crystal; space group; system; theory; remark; result; observed
MgZn2InGaO6; Pm, monoclinic; +1.5% biaxial (001) strain at constant perpendicular cell length; r2SCAN; -; calculated smallest direct gap 1.321 eV; -
LiBaCoH6 (lithium barium cobalt hydride); F-43m, cubic; -; M05; -; calculated smallest direct gap 4.819 eV; -
InSbS2; R3m; -; optB88-vdW; -; calculated smallest direct gap 0.746 eV; -
BaGeV2O8; P-3m1; -; HSE12; -; calculated smallest direct gap 5.234 eV; -
ZrSn2S6 (zirconium tin sulfide); P-31m, trigonal; -; MS2; -; calculated smallest direct gap 1.095 eV; -
h-BN; P63/mmc; -1.2% uniaxial strain along [1-100]; GW (G₀W₀@PBE); -; calculated smallest direct gap 5.171 eV; BN (hexagonal (layered), P63/mmc): smallest direct gap 6.42 eV (film, 300 K, photocurrent excitation spectroscopy)
Sr2CaPBi; P4/mmm, tetragonal; at a pressure of 3 GPa; r²SCAN+D4; -; calculated smallest direct gap 0.428 eV; -
HfZr3S6Se2; P3m1; -; r²SCAN0; -; "calculated smallest direct gap 2.417 eV; median energy of the optical transitions 6.403 eV"; -
Ga4AlAsN6; R3, rhombohedral; -; HSE06; -; "calculated smallest direct gap 2.464 eV; hole mass (harmonic mean over directions) 1.383 m_e"; -
Tl2Li2SeTe; P4mm; -; HSE06; -; calculated smallest direct gap 1.468 eV; -
C2H8ClNOGe; P-1, triclinic; -; DD-RSH-CAM; -; calculated smallest direct gap 8.057 eV; -
CrF6 (chromium fluoride); R-3, rhombohedral; +1.5% biaxial (11-20) strain at constant perpendicular cell length; rev-vdW-DF2; -; calculated smallest direct gap 1.808 eV; -
ordered Mg0.25Zn0.25Hg0.5Te; I-42m, tetragonal; biaxial ε∥ = +2%, (001) plane; TPSSh; -; calculated smallest direct gap 1.032 eV; -
SnS2 (tin sulfide); R-3m, rhombohedral; biaxial ε∥ = +0.5%, (10-10) plane; HSE06+D3(BJ); -; calculated smallest direct gap 2.529 eV; unstrained SnS2 (CdI2 type, P-3m1): smallest direct gap 2.88 eV (single crystal, forbidden direct transitions, optical absorption)
In4GaYN6 (indium gallium yttrium nitride); P3, trigonal; -; PBEsol; -; calculated smallest direct gap 0.741 eV; -
ordered KAl0.5Ga0.5S2; C2, monoclinic; at the lattice parameters of Rb2AlGaS4; HSE06; -; calculated smallest direct gap 4.120 eV; -
Ba2LaSbO6; R-3; -0.5% biaxial strain in the (0001) plane; HSE06@PBE; -; calculated smallest direct gap 5.986 eV; -
Zn2GeO4; R-3, rhombohedral; -3% strain applied along the [0001] axis; r²SCAN+D3(BJ); -; calculated smallest direct gap 2.764 eV; unstrained Zn2GeO4 (R-3): band gap 4.68 eV
Sr2Ca2AsBiO; I4mm, tetragonal; biaxial ε∥ = +3%, (110) plane; HSE06; -; "calculated smallest direct gap 1.673 eV; median energy of the optical transitions 4.299 eV"; -
Te; R-3, rhombohedral; at a pressure of 0.5 GPa; r2SCAN; -; calculated smallest direct gap 0.796 eV; Te (P3121) at ambient pressure: band gap 0.33 eV (bulk)
MgCdZn5O7 (magnesium cadmium zinc oxide); R3m, rhombohedral; at a pressure of 10 GPa; PBEsol; -; calculated smallest direct gap 0.418 eV; -
MgCN2; I-42d, tetragonal; -; PBEsol; -; calculated smallest direct gap 4.342 eV; -
RbBaHgBi; F-43m; -; TM; -; calculated smallest direct gap 1.042 eV; -
gahnite (ZnAl2O4); -; +3.6% biaxial (111) strain at constant perpendicular cell length; evGW0@PBEsol; -; calculated smallest direct gap 5.968 eV; -
SnSeS; P3m1, trigonal; -; LDA; -; calculated smallest direct gap 0.842 eV; -
Sb2S3; -; sheet; HSE06@PBE; doubtful: the cells may differ in a second way, such as a distortion that only some of them made, so their differences needn't come from the stated change; calculated smallest direct gap 2.144 eV; -
LaScWO6 (lanthanum scandium tungsten oxide); P312, trigonal; at the lattice parameters of LaAlWO6; GAM; -; calculated smallest direct gap 3.455 eV; -
C26H18N4Ni; Cmc21, orthorhombic; at a pressure of 3 GPa; DD-RSH-CAM; -; calculated smallest direct gap 2.614 eV; -
R-Nb2O5; C2/m; +2% biaxial strain in the (010) plane; revPBE0; -; calculated smallest direct gap 5.225 eV; unstrained Nb2O5 (orthorhombic T-phase, Pbam): band gap 3.42 eV (powder, UV-vis spectroscopy)
C2H4N2S2; P21/c, monoclinic; at a pressure of 1 GPa; r²SCAN+D4; -; calculated smallest direct gap 2.478 eV; -
BeS; P42/mnm; -; r²SCAN+D3(BJ); -; calculated smallest direct gap 4.355 eV; -
ordered AlAs0.25Sb0.75; Cm, monoclinic; at the lattice parameters of Al4PSb3; r2SCAN; -; calculated smallest direct gap 0.871 eV; -